Computed values

Compound  Symmetry  Case  lab value  Functional  Remark  Result
CaBe2CS  P3m1  +3.6% biaxial strain in the (0001) plane  -  SevenNet-l3i5 (machine-learned potential)  -  strain energy 21.29 meV per atom; mean in-plane normal stress in the tension-positive convention 6.742 GPa
Bi$_{2}$O$_{2}$Se  I4/mmm  +1.5% uniaxial strain along [001], other dimensions held  -  DFT (PBEsol)  -  strain energy 1.627 meV per atom; σ$_{uniaxial}$ (tensile > 0) 1.807 GPa
Cd$_{4}$HgZnS$_{6}$  Cm  -  -  DFT (PBE)  -  average volume per atom 25.2 Å³/atom
WV$_{3}$Se$_{6}$Te$_{2}$  P3m1  on the lattice of WMo3Se6Te2  -  DFT (PBE)  -  magnetic moment per atom 0.23 μ_B/atom
Ti$_{2}$NbN$_{3}$  C2/m  -  -  DFT-LDA  -  bulk modulus 328 GPa
FeNbO$_{2}$F$_{2}$  Imma  -  -  PBE+U  -  average volume per atom 12.5 Å³/atom
NiSc  Pm$\bar{3}$m  on the lattice of NiTi  -  DFT (PBEsol)  -  calculated bandgap 0.00 eV
ordered Ge$_{0.5}$Si$_{0.5}$O$_{2}$  P$\bar{4}$2$_{1}$m  +1.5% uniaxial strain along [001], other dimensions held  -  PET-MAD-S 1.6 (machine-learned potential)  -  strain energy 3.663 meV per atom; σ$_{uniaxial}$ (tensile > 0) 9.048 GPa
Ti$_{3}$NiSi$_{8}$  Pm$\bar{3}$m  -  -  PET-OMat-S (machine-learned potential)  -  speed of sound (longitudinal, polycrystalline) 6.289 km/s; transverse acoustic velocity v$_{T}$ in polycrystalline form 2.845 km/s; Debye temperature derived from elastic moduli 375.6 K
ScInN2  P4/mmm  -0.5% uniaxial strain along [001]  -  PET-MAD-S 1.6 (machine-learned potential)  without LO-TO splitting  highest Γ-point phonon frequency 528 cm^-1
BiSbTe3  R3m  -2.25% biaxial strain in the (0001) plane  -  HSE06 hybrid DFT  -  calculated bandgap 0.38 eV
Zr3Nb3Ga2  Pmm2  on the lattice of Ta3Nb3Ga2  -  DFT (PBE)  -  electronic density of states near the Fermi level (within about 0.2 eV) 1.154 states/eV per atom
CdSn$_{2}$GeO$_{4}$  Cm  at 4.5 GPa  -  rev-vdW-DF2  -  conduction-band effective mass 0.87 m_e
ordered W$_{0.25}$Mo$_{0.75}$O$_{3}$  -  nanosheet  -  HSEsol  doubtful  E$_{vac}$ − E$_{VBM}$ 9.09 eV
ordered Mg$_{0.75}$Zn$_{0.25}$O  Pmmm  -3% uniaxial strain along [100], other dimensions held  -  DFT (PBEsol)  -  strain energy 9.562 meV per atom; σ$_{uniaxial}$ (tensile > 0) -10.82 GPa
FeCo$_{2}$NiB$_{2}$  Cm  +2% biaxial strain in the (001) plane, other dimensions held  -  PET-OMat-S (machine-learned potential)  -  strain energy 11.77 meV per atom; mean in-plane normal stress in the tension-positive convention 10.15 GPa
TaVO$_{5}$  P2$_{1}$/m  +3% biaxial strain in the (010) plane  -  HSE06 hybrid DFT  -  calculated lowest direct band-gap energy E$_{dir}$ 3.248 eV
NbW$_{2}$MoSe$_{8}$  Pmm2  -1.5% uniaxial strain along [001]  -  PBE+D3(BJ)  -  average volume per atom 19.9 Å³/atom
R8 Ge  -  -  Ge (Fd-3m): volume = 22.63 Å³/atom (diffraction)  Tersoff (force field)  -  average volume per atom 20.9 Å³/atom
ordered MgGe$_{0.5}$Si$_{0.5}$N$_{2}$  Pc  +3.6% uniaxial strain along [100]  -  HSE06@PBE  -  calculated bandgap 4.68 eV
ScAl3N4  P3m1  at 16 GPa  -  PET-OMAD-S (machine-learned potential)  -  average volume per atom 10.5 Å³/atom
MnFeCo$_{2}$  Imm2  +1.2% biaxial strain in the (001) plane  -  DFT (PBEsol)  -  d$_{max}$ from Fe to its first coordination shell 2.853 Å; relative change in the (001) interplanar spacing -0.708 %
spinel CdY$_{2}$Se$_{4}$  Fd$\bar{3}$m  +2.25% shear strain between [110] and [001]  -  r2SCAN meta-GGA  -  ⟨d$_{NN}$⟩ 2.725 Å; shortest Se–X distance (X in the first shell) 2.666 Å; d$_{max}$ from Se to its first coordination shell 2.862 Å
CrB$_{2}$O$_{4}$F  P3$_{2}$  -  -  PBE+U  -  heat of formation -2.58 eV atom⁻¹
Sr$_{2}$TiSnO$_{6}$  P4/mmm  -  -  PET-OMAD-S (machine-learned potential)  -  average volume per atom 12.6 Å³/atom
AlB$_{3}$N$_{2}$P$_{2}$  P3m1  at 1 GPa  -  GFN1-xTB (tight binding)  -  average volume per atom 10.0 Å³/atom
ordered AlTe$_{0.5}$Se$_{0.5}$  P$\bar{6}$m2  -  -  GW (G₀W₀@PBE)  -  calculated bandgap 1.55 eV
TiGe  P63/mmc  -  -  revTPSS  doubtful: it includes the strain energy of another functional's geometry  heat of formation -0.13 eV atom⁻¹
ordered InSb$_{0.25}$As$_{0.75}$  P3m1  +0.8% biaxial strain in the (0001) plane  -  DFT (PBEsol)  -  a-axis length 4.409 Å; unit cell dimension c 14.32 Å; ρ 5.552 g/cm3; ⟨d$_{NN}$⟩ 2.666 Å; shortest Sb–X distance (X in the first shell) 2.767 Å; d$_{max}$ from Sb to its first coordination shell 2.830 Å
Na$_{2}$BaMgP$_{2}$O$_{8}$  P$\bar{3}$  -1.5% biaxial strain in the (0001) plane  -  PET-MAD-S 1.6 (machine-learned potential)  -  strain energy 3.708 meV per atom; mean in-plane normal stress in the tension-positive convention -3.362 GPa
W$_{2}$VS$_{3}$Se$_{3}$  -  nanosheet  -  DFT (PBE)  -  calculated bandgap 0.00 eV
FeTaO$_{4}$  P2$_{1}$/c  -  FeTaO4 (P42/mnm): ordered moment = 2.96 μB (for Fe, 77 K)  DFT-LDA  not the ground state  electronic density of states near the Fermi level (within about 0.4 eV) 0.588 states/eV per atom; spin polarisation in the vicinity of the Fermi level -36.97 %; largest single-site spin moment (m$_{max}$) 3.749 Bohr magnetons